Calculated properties

Task: estimate the DFT-LDA result for HfTa2Fe3 (space group No. 123) (remark: without LO-TO splitting).
Answer: highest optical phonon frequency at Γ 211 cm⁻¹

Q: What does CAM-B3LYP+SOC give for CsLuTe2 (space group No. 194) (remark: without LO-TO splitting)?
A: The highest optical phonon frequency at Γ is 158 cm⁻¹.

Task: estimate the MACE-MPA-0 (machine-learned potential) result for ZrFeBC (space group No. 129) (remark: not the ground state; without LO-TO splitting).
Answer: highest optical phonon frequency at Γ 913 cm⁻¹

Task: estimate the optB88-vdW result for COS (space group R3m) (remark: without LO-TO splitting).
Answer: highest optical phonon frequency at Γ 1947 cm⁻¹
As measured, COS (R3m) has a highest zone-centre phonon of 2004 cm⁻¹ (film, 65 K, infrared transmission at normal incidence).

Task: estimate the PET-MAD-S 1.6 (machine-learned potential) result for NaAlS2 (space group No. 160) (remark: without LO-TO splitting).
Answer: highest optical phonon frequency at Γ 455 cm⁻¹

Task: estimate the r2SCAN meta-GGA result for CaLaMn4Ge4 (space group No. 123) (remark: doubtful; without LO-TO splitting).
Answer: highest optical phonon frequency at Γ 231 cm⁻¹

Task: estimate the MACE-MPA-0 (machine-learned potential) result for SrCo3O4 (space group P4/mmm) (remark: without LO-TO splitting).
Answer: highest optical phonon frequency at Γ 425 cm⁻¹

Task: estimate the MACE-MPA-0 (machine-learned potential) result for MoIr3Ni2 (space group No. 12) (remark: without LO-TO splitting).
Answer: highest optical phonon frequency at Γ 201 cm⁻¹